Computed values

Compound & Symmetry & Case & Theory & Remark & Atomic volume [Å³ per atom] & lab value \\
\hline
tetragonal Ba$_3$HfTi$_2$O$_9$ & P4mm, #99 & [001] axis strained uniaxially by -1% & MACE-MPA-0 (machine-learned potential) & doubtful & 13.7 & - \\
monoclinic TaNb$_4$N$_5$ & Cm, #8 & (001) in-plane biaxial strain of +1.5% & PBEsol & - & 10.9 & - \\
monoclinic Sr2SeSO6 & Pm & - & MACE-MPA-0 (machine-learned potential) & - & 15.5 & - \\
orthorhombic Mg$_3$CO & Cmme, #67 & - & LDA & - & 13.7 & - \\
ZnGeTi2O6 & R3 & - & r²SCAN & - & 11.1 & - \\
monoclinic SnGeTe$_2$ & Pm, #6 & (001) in-plane biaxial strain of +3% & PET-OMat-S (machine-learned potential) & - & 33.1 & - \\
orthorhombic Ag$_3$In$_4$ & Amm2, #38 & - & r²SCAN & - & 21.8 & - \\
PtCd2Zn & P4/mmm & -2% uniaxial strain along [001] & optB88-vdW & - & 18.6 & - \\
TiSi3C4 & P3m1 & - & LDA & - & 10.9 & - \\
KInSn & F-43m & - & PET-MAD-S 1.6 (machine-learned potential) & - & 33.6 & - \\
monoclinic cesium strontium chloride & Cm, #8 & [100] axis strained uniaxially by +0.75% & PET-OMAD-S+D3(BJ) (machine-learned potential) & - & 34.1 & - \\
Ge2C3 & R3m & at 6 GPa & rVV10 & - & 11.0 & - \\
orthorhombic ditantalum pentoxide & Cmmm, #65 & (100) in-plane biaxial strain of -1% & PBE & - & 14.0 & unstrained Ta2O5 (Pmmm): volume = 12.73 Å³/atom (diffraction) \\
MgZn3O4 & I-42m & +3% biaxial strain in the (001) plane & PBEsol & - & 11.9 & - \\
Pt3Cd & Pm-3m & - & r²SCAN & - & 16.1 & - \\
tetragonal AgZn$_2$InS$_4$ & I$\bar{4}$2m, #121 & - & PBEsol & - & 21.4 & - \\
RuPtAg2Al8 & C2 & - & PBE & - & 16.8 & - \\
trigonal copper dialuminide & P$\bar{3}$m1, #164 & - & PET-OMat-S (machine-learned potential) & - & 14.7 & CuAl2 (I4/mcm): volume = 14.96 Å³/atom (diffraction) \\
YInN2 & P4/mmm & - & PBEsol & - & 13.7 & - \\
monoclinic ZrGe$_2$Si$_3$N$_8$ & C2, #5 & - & PET-OMAD-S (machine-learned potential) & - & 11.0 & - \\
tetragonal Pb$_2$ZrSnO$_6$ & P4/mmm, #123 & - & PBEsol & - & 13.9 & - \\
cubic lead(II) titanate & Pm$\bar{3}$m, #221 & Pmmm initial structure & SCAN & - & 12.2 & PbTiO3 (P4mm): volume = 12.68 Å³/atom (298 K, diffraction) \\
monoclinic LiMnS$_2$ & C2/m, #12 & - & PBEsol & not the ground state & 14.6 & - \\
tetragonal Fe$_2$IrNi$_5$ & I4/mmm, #139 & at 4 GPa & PBE & - & 11.5 & - \\
hexagonal MoPBr & P$\bar{6}$m2, #187 & at 3 GPa & optB88-vdW & - & 18.3 & - \\
Mg3SeTe2 & Imm2 & +2.25% biaxial strain in the (010) plane & r²SCAN & - & 31.8 & - \\
hexagonal LiAgSn & P6$_3$/mmc, #194 & - & MACE-MPA-0 (machine-learned potential) & - & 20.0 & - \\
rocksalt hafnium(III) nitride & Fm$\bar{3}$m, #225 & at 6 GPa & PBEsol & - & 11.1 & HfN (Fm-3m) at ambient pressure: volume = 11.53 Å³/atom (diffraction) \\
Sr2Ni6Au3 & R-3c & - & PBE & - & 17.6 & - \\
CdSnO2 & I4mm & - & PBEsol+D3(BJ) & - & 17.4 & - \\
beta-titanium(III) bromide & - & (0001) in-plane biaxial strain of +3.6% & LDA & - & 25.9 & unstrained TiBr3 (R-3): volume = 28.21 Å³/atom (diffraction) \\
tetragonal Rb$_2$SnGeI$_6$ & P4/mmm, #123 & - & PBEsol & - & 43.1 & - \\